Task: estimate the DFT (PBEsol) result for the (11-20) surface of Al3P2As (P3m1) (3.9 Å film).
Answer: specific surface energy 0.75 J/m2

Q: What does r²SCAN+rVV10 give for Al3GaTe2SeS (P3m1)?
A: The average electron effective mass is 0.45 m0.

Q: What does DFT (PBEsol) give for GeHfO4 (P21/m)?
A: The minimum distance between any two atoms is 1.736 Å.

Q: What does DFT-LDA give for Cu_{Ni} in orthorhombic CoGeNiSi (Pmm2) (12.5% Cu doping) (remark: doubtful: the average over energy may be far from the value at the Fermi level itself, and can even change the other way)?
A: The mean density of states in a window of roughly ±0.4 eV centred on EF is 0.575 states/eV per atom.

Q: What does PW91 give for a CsCl-type AlFe(1 1 0) slab (film thickness 8.0 Å)?
A: The E_vac − EF is 4.53 eV.

Q: What does r²SCAN+D3(BJ)-ATM give for the (010) surface of HfSiO4 (Cmmm) (6.5 Å film)?
A: The CBM depth below vacuum is 4.94 eV.

Q: What does rSCAN give for O_{N} (site 3 of 3) in trigonal CHf₄N₅Nb₂ (P-3m1) (20% O doping)?
A: The mean density of states in a window of roughly ±0.4 eV centred on EF is 0.275 states/eV per atom.

Task: estimate the DFT (PBEsol) result for a tetragonal AlLaTe₃(1 0 0) slab (I-4m2) (film thickness 4.4 Å).
Answer: mean nearest-neighbour (NN) spacing 2.776 Å, film thickness measured between the outermost atomic centers 3.389 Å and minimum distance between any two atoms 2.656 Å

Task: estimate the rev-vdW-DF2 result for vanadium incorporated on the titanium sublattice in tetragonal C₂HfTi (P4/mmm) (1-in-8 replacement).
Answer: mean density of states in a window of roughly ±0.4 eV centred on EF 0.186 states/eV per atom

Q: What does PW91 give for an orthorhombic O₃SrZr(1 0 0) slab (Pnma) (film thickness 11.6 Å) (remark: doubtful: it includes the strain energy of another functional's geometry)?
A: The specific surface energy is 1.23 J/m2.

Task: estimate the r²SCAN+rVV10 result for a sheet of BN (P-6m2) (3 layers).
Answer: ionization potential 6.02 eV

In the lab, ClNa (Fm-3m) shows a volume of 22.42 Å³/atom (295 K, diffraction).
Task: estimate the DFT (PBE) result for rock-salt ClNa.
Answer: V/N 22.9 Å^3/atom

Q: What does PET-OMat-S (machine-learned potential) give for Va_{S}⁰ (site 2 of 2) in orthorhombic S₃SeSn₂ (Ima2) (24 atoms per supercell, pure elements as reference)?
A: The formation energy E_f is 1.34 eV.

Q: What does PET-OMat-S (machine-learned potential) give for a hexagonal O₃W(11-20) slab (P6/mmm) (film thickness 4.9 Å)?
A: The specific surface energy is 1.85 J/m2.

Task: estimate the RPBE result for a 2H-CSi(10-10) slab (P6₃mc) (10.7 Å film with H-terminated surfaces).
Answer: ionization potential 4.90 eV

Task: estimate the r²SCAN+D3(BJ) result for a sheet of TiSTe (P3m1) (1 layer).
Answer: energy of cleavage 0.40 J/m2

Task: estimate the DFT (PBEsol) result for Nb_{V} in a sheet of Se₂V (in-plane strain εxx = εyy = +1.5%, 8.33% Nb) (remark: not the ground state).
Answer: mean density of states in a window of roughly ±0.4 eV centred on EF 0.587 states/eV per atom and spin polarization around the Fermi energy -1.64 %

Q: What does LDA (VWN) give for a free-standing 2D crystal of trigonal S₂V (P-3m1) (1L)?
A: The mean density of states in a window of roughly ±0.2 eV centred on EF is 0.782 states/eV per atom.

Task: estimate the DFT (PBE) result for a sheet of alpha-PbO (P4/nmm) (2 layers).
Answer: CBM depth below vacuum 2.23 eV

Experimentally, InTe2Tl (I4/mcm) has a band gap of 0.86 eV (indirect).
Task: estimate the HSE06 hybrid DFT result for tetragonal InTe₂Tl.
Answer: theoretical band gap 0.98 eV

Q: What does DFT (PBE) give for Cs2Rb2Au7Sn2 (R3m)?
A: The mean density of states in a window of roughly ±0.4 eV centred on EF is 0.259 states/eV per atom.

Task: estimate the r2SCAN meta-GGA result for C_{N} (next to 1 Al and 3 In) in monoclinic AlIn₃N₄ (Pm) (1-in-16 replacement).
Answer: theoretical energy separation between the highest filled and lowest empty states 0.150 eV

Q: What does DFT (PBE) give for Al12Sb3PAs8 (Cm) (remark: doubtful)?
A: The average electron effective mass is 0.35 m0.

Task: estimate the PET-MAD-S 1.6 (machine-learned potential) result for ZnCdTe2 (P-4m2).
Answer: V/N 31.7 Å^3/atom

Q: What does r²SCAN+D3(BJ) give for tetragonal Cl₄MgZn (P-4m2)?
A: The cell length a is 3.757 Å and the lattice parameter c is 10.47 Å.

Q: What does DFT (PBEsol) give for an orthorhombic AlAs₃GaIn(0 1 0) slab (Imm2) (film thickness 6.2 Å)?
A: The ionization potential is 5.05 eV.

Task: estimate the DFT (PBEsol) result for a trigonal LiSbTe₂(11-20) slab (P-3m1) (film thickness 6.4 Å).
Answer: ionization potential 4.69 eV

Measurements on GaN (P63mc) find an ionisation energy of 7.5 eV (p-type; sum of electron affinity and band gap).
Task: estimate the PBE0@PBE result for the (110) surface of zinc-blende GaN (F-43m) (9.5 Å film).
Answer: ionization potential 7.04 eV

Task: estimate the r²SCAN+SOC result for rhombohedral Si₃Sn (R-3m).
Answer: mean density of states in a window of roughly ±0.4 eV centred on EF 0.073 states/eV per atom

Measurements on NiS (R3m) find a formation enthalpy of -82 kJ/mol, or -0.425 eV/atom (millerite, 298.15 K).
Q: What does optB86b-vdW give for millerite (NiS) (remark: doubtful: it includes the strain energy of another functional's geometry)?
A: The ΔEf is -0.51 eV per atom.

Task: estimate the DFT (PBE) result for Zn substituting for Al (site 3 of 5) in WMoAl10 (P312) (1 in 30).
Answer: energy of substitution 0.42 eV

In the lab, BiNaS2 (alloy, Fm-3m) shows a band gap of 1.4 eV (nanostructure, optical absorption).
Q: What does HSE06@PBE give for an orthorhombic BiNaS₂(0 1 0) slab (Fdd2) (film thickness 11.6 Å)?
A: The theoretical smallest valence-to-conduction band gap at the same k-point is 1.358 eV.